Simulation summary

compound  symmetry  system  theory  remark  computed bandgap energy [eV]  expt.
PtNi3La2Si2Ge2  I212121  -  hybrid DFT (HSE06)  -  0.0  -
Ba2ZnSn  P21/m  (010) surface, 12.0 Å film  HISS  -  0.3  -
ZnSn2O3  Pmn21  -  rVV10  -  1.1  -
Cs2PbBr4  C2/m  (100) surface, 12.5 Å film  hybrid DFT (HSE06)  -  3.9  -
CdPb2SeTe2  Imm2  (010) facet, 12.4-Å-thick slab  DFT (LDA)  doubtful: the gap is so narrow that the bands may be crossed or inverted  0.1  -
Rb4GeO4  P-1  -  DFT-PBEsol  -  2.6  -
Mo4V  C2/m  (100) facet, 18.9-Å-thick slab  MS-PBEl  -  0.0  -
CuMgP  P-62m  -  BEEF-vdW  -  0.0  -
Ga2MgTe4  R-3m  isolated sheet, 2L  HISS  -  1.1  -
ZnPt3Ti2  C2/m  (100) facet, 12.3-Å-thick slab  hybrid DFT (HSE06)  -  0.0  -
TiO2  -  (001) surface slab, approximately 7 Å thick, with Hf on the outermost Ti sites  hybrid DFT (HSE06)  -  3.7  -
ordered Mg0.2Zn0.8Pt  P4/mmm  (101) facet, 8.5-Å-thick slab  hybrid DFT (HSE06)  -  0.0  -
Pd3PtSe8  C2/m  isolated sheet, 1L  DFT (r2SCAN)  -  0.9  -
Cs2AsF5  I4mm  (100) facet, 13.2-Å-thick slab  hybrid DFT (HSE06)  -  5.9  -
In3Pt2PdTi3  P-6  -  DFT (r2SCAN)  -  0.0  -
Ni4CoFe2  I4/mmm  -  PBEsol+DMFT  -  0.0  -
Ni2SnSb  P-6m2  (11-20) surface, 3.9 Å film  HSE12s  -  0.0  -
Cu3Ge  P63/mmc  (10-10) facet, 13.6-Å-thick slab  DFT (r2SCAN)  -  0.0  -
Ti2Co3Si  P63/mmc  -  hybrid DFT (HSE06)  -  0.0  -
Hf2PbC  P63/mmc  -  HSE12s  -  0.0  -
NiFe3  R-3m  (0001) facet, 6.5-Å-thick slab  r2SCAN+rVV10  -  0.0  -
FeTaB  P-62m  -  hybrid DFT (HSE06)  -  0.0  -
Au2NiSc3  P-3m1  (10-10) facet, 12.1-Å-thick slab  HSEsol  -  0.0  -
NbTi  P4/nmm  (001) facet, 19.3-Å-thick slab  DFT (r2SCAN)  -  0.0  -
BiIn2Cu2Co2Sb  Pm  -  hybrid DFT (HSE06)  -  0.0  -
Al2GaAs3  Pmn21  (100) facet, 12.1-Å-thick slab  HISS  -  1.9  -
Ti3FeMnO8  Cm  -  hybrid DFT (HSE06)  not the ground state  1.8  -
β-TeO3  -  -  HISS  -  3.9  optical gap 3.1 eV (at an unstated temperature, by diffuse reflectance)
Nb2Au  P4/nmm  (100) surface, 5.0 Å film  HISS+SOC  -  0.0  -
NiNaO2  P21/c  -  hybrid DFT (HSE06)  -  2.0  -
ordered Mg0.25Zn0.75SiN2  C2  -  evGW0@PBEsol  -  4.7  -
GaNbHf2  -  (110) surface slab, approximately 7 Å thick, with Zn on the outermost Ga sites  v2-sregTM  -  0.0  -